Calculated properties

According to r2SCAN+D3(BJ)-ATM, orthorhombic CCl2F3I (Cmce) (remark: doubtful) has a mean electron effective mass of 3.37 m_e.
At the vdW-DF level, cubic molybdenum hexafluoride (Im-3m) (6 GPa) shows a volume of 15.2 Å³/atom. In the lab, MoF6 (Pnma) at ambient pressure shows a volume of 14.21 Å³/atom (diffraction).
At the MACE-MPA-0 (machine-learned potential) level, tetragonal Ru4Ni5 (I4/mmm) (keeping the Fe4Ni5 lattice) shows a bulk modulus of 404 GPa.
According to r²SCAN, monoclinic gallium niobate (C2/m) (uniaxial strain ∥ [100]: -0.75%) (remark: doubtful) has a hole mass (harmonic mean over directions) of 2.292 m_e.